| compound | symmetry | system | functional | result | measured |
|---|---|---|---|---|---|
| NbTaLi2O6 | R3 | N interstitial | the study of a defect in HSE06 (with r2SCAN's lattice and size correction) | HSE06 donor ionization energy 2.66 eV; defect acceptor charge transition level (CTL) relative to E_V from the HSE06 hybrid functional 3.42 eV; deepest defect energy level above the VBM or below the CBM, whichever is closer (DFT-HSE06) 2.49 eV | - |
| Sn3HgSbP | Imm2 | - | r2SCAN+rVV10 | mass density 6.27 g/cc; formation energy ΔE_cp relative to the most competing phases 102 meV/atom; cohesive energy E_c 2.84 eV/atom; total DOS at the Fermi energy 0.19 per eV per atom | - |
| InAlP2 | P-4m2 | Ni on Al's site | the study of a defect (r2SCAN, against HSE06's band edges) | ΔH_f of the defect at E_F = E_VBM + E_g/2 in its most favorable growth limit 1.53 eV | - |
| Lu2Mn2O7 | Fd-3m | - | r2SCAN+U | net spin moment 0.5 μB/atom | saturation moment per atom = 0.4727 μB (powder, 5 K, magnetization versus field) |